Computed values

Hf2ZrSiS8 (space group Pmm2), at 4.5 GPa by PET-OMAD-S (machine-learned potential) => V/N 19.4 Å³/atom
CuIn2O6Sn (space group P-6m2), at 5 GPa by r²SCAN => V/N 12.2 Å³/atom
AgAlOSe (space group Pmm2) by PBE+D3(BJ) => V/N 23.8 Å³/atom
GaN3Sc2 (space group Immm) by PET-MAD-S 1.6 (machine-learned potential) => V/N 10.8 Å³/atom
ordered Bi2S1.5Te1.5 (space group R3m) by PBE+D3(BJ) => V/N 29.2 Å³/atom
YCuOTe (space group P3m1) by GGA-PBE => V/N 21.5 Å³/atom
Te2Zr (space group P-3m1), -2% biaxial strain in the (0001) plane by DFT-LDA => V/N 27.4 Å³/atom
Bi3Te2Se (space group P3m1), -2.4% biaxial strain in the (0001) plane by PBE+D3(BJ) => V/N 31.4 Å³/atom
ordered Sn1.5Ge1.5N4 (space group R-3m) by r²SCAN => V/N 11.5 Å³/atom
NiTi austenite by GGA-PBE => V/N 13.6 Å³/atom; vs experiment: NiTi (P21/m): volume 13.70 Å³/atom (diffraction)
cubic ZrO2 (space group Fm-3m) by GGA-PBE => V/N 11.1 Å³/atom; vs experiment: volume 11.34 Å³/atom (diffraction)
Mo2N3Zr (space group P6_322), +1.2% biaxial strain in the (11-20) plane by PET-OMat-S (machine-learned potential) => V/N 10.9 Å³/atom